Within MACE-MPA-0+D3(BJ) (machine-learned potential), NaNbO3 (space group R3m) (+1.6% uniaxial strain along [0001]) is found to have a cell volume per atom of 13 A^3/atom. Experimentally, unstrained NaNbO3 (Pbcm) has a volume of 11.88 Å³/atom (diffraction).
MgCd2ZnO4 (space group Amm2) (biaxially strained by -1.2% in the (001) plane) was studied in PBEsol, where its cell volume per atom equals 14 A^3/atom.
BaSrHf2O6 (space group P4/mmm) (P4/mmm ordering, 67% unlike pairs) was studied in PET-OMat-S+D3(BJ) (machine-learned potential), where its cell volume per atom equals 14 A^3/atom.
4H-SiC (under 2 GPa) was studied in Vashishta (force field), where its cell volume per atom equals 10 A^3/atom. As measured, SiC (R3m) at ambient pressure has a volume of 10.33 Å³/atom (diffraction).
SrPbSn2O6 (space group I-42m) (uniaxial strain ∥ [110]: -1.5%) was studied in SevenNet-0 (machine-learned potential), where its cell volume per atom equals 14 A^3/atom.
TiGeSi2O8 (space group Imm2) was studied in MACE-MPA-0 (machine-learned potential), where its cell volume per atom equals 9 A^3/atom.
Sc2InYN4 (space group P4/mmm) was studied in PBE, where its cell volume per atom equals 13 A^3/atom.
Within BLYP+D3, MgZn5S6 (space group P3m1) is found to have a cell volume per atom of 21 A^3/atom.
PbCdSSe (space group Pmm2) was studied in PBE, where its cell volume per atom equals 27 A^3/atom.
InGa2Al3As6 (space group Cm) was studied in PET-OMat-S+D3(BJ) (machine-learned potential), where its cell volume per atom equals 24 A^3/atom.
Within PBE, thortveitite-type Cd2As2O7 (space group C2/m) (-0.75% biaxial strain in the (001) plane) is found to have a cell volume per atom of 14 A^3/atom. In the lab, unstrained Cd2As2O7 (C2/m) shows a volume of 13.55 Å³/atom (293 K, diffraction).
Sr2RuO2S2 (space group I4/mmm) (biaxially strained by -0.75% in the (110) plane) was studied in PBEsol, where its cell volume per atom equals 17 A^3/atom.
Within LDA, PbHfH6 (space group C2/m) is found to have a cell volume per atom of 8 A^3/atom.
AgCuAl2 (space group Pmm2) (uniaxial strain ∥ [001]: +1.5%) was studied in MACE-MPA-0 (machine-learned potential), where its cell volume per atom equals 15 A^3/atom.
Within PBEsol, hcp Al (space group P6_3/mmc) is found to have a cell volume per atom of 16 A^3/atom. Measurements on Al (Fm-3m) find a volume of 16.60 Å³/atom (diffraction).
Within PET-OMAD-S (machine-learned potential), CdHgTe2 (space group P3m1) (uniaxial strain ∥ [11-20]: +0.5%) is found to have a cell volume per atom of 34 A^3/atom.
Within PET-MAD-S 1.6 (machine-learned potential), V6CN5 (space group P2/m) (-1% biaxial strain in the (001) plane) is found to have a cell volume per atom of 9 A^3/atom.
ScYAlInO6 (space group R3) was studied in SevenNet-0 (machine-learned potential), where its cell volume per atom equals 13 A^3/atom.
Within PBEsol, BaAl2SnO6 (space group P4/mmm) is found to have a cell volume per atom of 11 A^3/atom.
Within r2SCAN, NaBiS2 (space group P4/mmm) (at 4 GPa) is found to have a cell volume per atom of 22 A^3/atom.
La2Co3Al9 (space group Cmcm) was studied in PBE, where its cell volume per atom equals 17 A^3/atom.
Ni4Cd3Ge3 (space group P2/m) (under 10 GPa) was studied in PET-OMat-S (machine-learned potential), where its cell volume per atom equals 15 A^3/atom.
Within rev-vdW-DF2, ZrI4 (space group P-43m) is found to have a cell volume per atom of 46 A^3/atom.
Within PET-MAD-S 1.6 (machine-learned potential), Cs3TiF7 (space group P4/mbm) is found to have a cell volume per atom of 20 A^3/atom. As measured, it has a volume of 20.60 Å³/atom (diffraction).
zinc-blende CdSe was studied in Stillinger-Weber (force field), where its cell volume per atom equals 28 A^3/atom. When CdSe (P63mc) is measured, the volume is 28.05 Å³/atom (diffraction).
PbSi3C2Ge2 (space group P3m1) (under 15 GPa) was studied in GFN1-xTB (tight binding), where its cell volume per atom equals 15 A^3/atom.
AgIn (space group Pm) (biaxially strained by -0.8% in the (001) plane) was studied in SevenNet-l3i5 (machine-learned potential), where its cell volume per atom equals 22 A^3/atom.
Within PBEsol+D3(BJ), InAl2N3 (space group I-4m2) is found to have a cell volume per atom of 12 A^3/atom.
Na2PF (space group P3) (uniaxial strain ∥ [0001]: +0.75%) was studied in PBEsol, where its cell volume per atom equals 19 A^3/atom.
SiGe (space group Cm) was studied in CHGNet 0.3.0 (machine-learned potential), where its cell volume per atom equals 22 A^3/atom.
CuBaH3 (space group Pm-3m) was studied in vdW-DF-cx, where its cell volume per atom equals 12 A^3/atom.
Within BLYP, TiCr2Ge6 (space group C222) is found to have a cell volume per atom of 16 A^3/atom.